compound  symmetry  system  method  remark  result  observed
NaAlNH  P63mc  -  HSE06 hybrid DFT  -  theoretical lowest direct bandgap 4.772 eV  -
AlGeTe2  R-3m  using the InGeTe2 cell parameters  vdW-DF  -  N(E) within ~0.2 eV of EF 0.511 states/eV per atom; mean magnitude of the group velocity on the Fermi surface 6.176 10⁵ m/s  -
MgHgZn2S4  R3m  -  DFT-LDA  -  V/N 21.0 Å3/atom  -
orthorhombic Bi2S3  -  -0.8% strain applied along the [001] axis  PET-OMat-S+D3(BJ) (machine-learned potential)  -  energy relative to the unstrained structure 0.263 meV atom⁻¹; σ_uniaxial (tensile > 0) -0.456 GPa  -
tetrarooseveltite (BiAsO4)  -  -  HSE06 hybrid DFT  -  lowest zone-center optical phonon frequency (negative if imaginary) 68.54 1/cm  -
CuGa2AsS2  I-4m2  -  HSE06 hybrid DFT  -  theoretical lowest direct bandgap 1.200 eV  -
NaAgTe  F-43m  -  PET-MAD-S 1.6 (machine-learned potential)  -  lowest zone-center optical phonon frequency (negative if imaginary) 71.31 1/cm  -
Cd2SnGeAs4  I-42m  -  r2SCAN meta-GGA  -  V/N 26.8 Å3/atom  -
TiNbCoSi2  I-4m2  -  DFT-LDA  -  N(E) within ~0.2 eV of EF 1.054 states/eV per atom; spin polarisation of the electronic states near the Fermi level 5.81 %; maximum spin magnetic moment on a single atom 0.890 Bohr magnetons  -
LaHfCu2  P4/mmm  -  PET-OMat-S (machine-learned potential)  without LO-TO splitting  ω_max(Γ) 148 1/cm  -
Li2SnF6  P-31m  -  RPA@r²SCAN  -  formation energy -2.93 eV/atom  -
HfNb2Ru3  P4/mmm  -  LAK  -  formation energy -0.47 eV/atom  -
MgZnO2  Pmmn  under 12 GPa pressure  r²SCAN+D4  -  V/N 8.9 Å3/atom  -
cotunnite-type SrH2  Pnma  -  DFT (PBEsol)  -  bulk modulus B0 41 GPa  SrH2 (P63/mmc): bulk modulus 42.4 GPa (extrapolated to zero pressure from above about 7 GPa, at room temperature, by x-ray diffraction under compression, on a powder)
Mg3SnTe4  I-42m  -  DFT-LDA  -  formation energy -0.55 eV/atom  -
Rb3Al2GaBi3H3  R3  +2% uniaxial strain along [1-100]  DSH  -  theoretical E_gap 0.94 eV  -
LiRhF4  Cmmm  -1.2% strain applied along the [010] axis  HSE06 hybrid DFT  without LO-TO splitting  ω_max(Γ) 579 1/cm  -
Hf2TaSe2Te4  P3m1  -  rVV10  -  N(E) within ~0.2 eV of EF 0.419 states/eV per atom; modulus of rigidity (Hill average) 22.29 GPa; polycrystalline Young's modulus (Hill) 54.80 GPa; elastic tensor component C11 92.55 GPa; elastic tensor component C12 20.43 GPa; elastic tensor component C13 12.93 GPa  -
K2NaLiTe2  P-4m2  -  HSE06 hybrid DFT  -  theoretical E_gap 3.14 eV  -
Rb2ZrCl2Br4  C2/m  -  DFT (PBEsol)  -  formation energy -1.85 eV/atom  -
MnFe2Ni  I4/mmm  -  r2SCAN meta-GGA  doubtful: it relaxed to a cell whose proportions differ from the given one's by over 8%  V/N 12.1 Å3/atom  -
Ga2Te3  Cc  -  r2SCAN meta-GGA  -  average distance from the Te site to its first coordination shell 2.648 Å  -
beta-cristobalite-type GeO2  I-42d  +3% biaxial strain in the (001) plane  WC  -  V/N 16.6 Å3/atom  unstrained GeO2 (P42/mnm): volume 9.26 Å³/atom (diffraction)
SbRuO3  R3c  -  HISS  doubtful: it relaxed to a cell whose proportions differ from the given one's by over 8%  theoretical E_gap 0.00 eV  -